Task: estimate the r2SCAN+rVV10 result for Ag3SbSe2S2 in C2.
Answer: density 5.69 g cm⁻³, signed distance to the hull of all other phases (positive above) 44 meV per atom and atomisation energy per atom 3.11 eV/atom

Q: What does r2SCAN give for Gd2Ir3Si in R-3m?
A: The heat of formation is -0.96 eV/atom.

Task: estimate the PBEsol ΔSCF, scaled to measurement result for La3Al5O12 in Ia-3d.
Answer: est. first 4f-to-5d transition energy of Ce(III) in absorption 2.30 eV

Q: What does r2SCAN+rVV10 give for Ba2Sr(O2)3 in I4/mmm?
A: The heat of formation is -2.14 eV/atom.

Q: What does r2SCAN give for Na3Ti14N18 in P-31m?
A: The modulus of elasticity in shear is 106 GPa and the Young's modulus is 264 GPa.

Q: What does r2SCAN+rVV10 give for Cs2Li6Sb2Te in R-3m?
A: The density is 3.60 g cm⁻³, the signed distance to the hull of all other phases (positive above) is 105 meV per atom and the atomisation energy per atom is 2.53 eV/atom.

Task: estimate the r2SCAN result for LaPtGe in P6_3/mmc.
Answer: density 9.76 g cm⁻³, signed distance to the hull of all other phases (positive above) 34 meV per atom, atomisation energy per atom 5.67 eV/atom and DOS(EF) 1.01 per eV per atom

Task: estimate the the study of adsorption in the RPA (on RPBE's orbitals and structures) result for the ZrCo2Si2(001) surface in I4/mmm (sites: 2).
Answer: RPA site-preference energy of CO (top minus best other site) 0.61 eV

Task: estimate the r2SCAN result for Sr7Mg5Cd12As16 in Cm.
Answer: net magnetic moment μ 0.00 μB per atom

Task: estimate the r2SCAN result for Cs3SbO4 in Pmmn.
Answer: net magnetic moment μ 0.00 μB per atom

Task: estimate the r2SCAN result for Ag2ZnBr4 in Fd-3m.
Answer: net magnetic moment μ 0.00 μB per atom

Task: estimate the r2SCAN result for CuPt-ordered Ga2AsP in R3m.
Answer: heat of formation -0.48 eV/atom

Q: What does r2SCAN give for the AgCu2PSe4(001) surface in I-42m?
A: The specific surface energy is 0.30 J m⁻².

Q: What does r2SCAN give for KAlW2O8 in P-3m1?
A: The heat of formation is -2.55 eV/atom.

When FeGa (R-3m) is measured, the volume is 13.33 Å³/atom (diffraction).
Task: estimate the r2SCAN result for FeGa in Pnma.
Answer: volume 13.0 Å³/atom

Q: What does r2SCAN give for the NiAs-type PtBi(20-21) surface in P6_3/mmc?
A: The workfunction is 4.43 eV.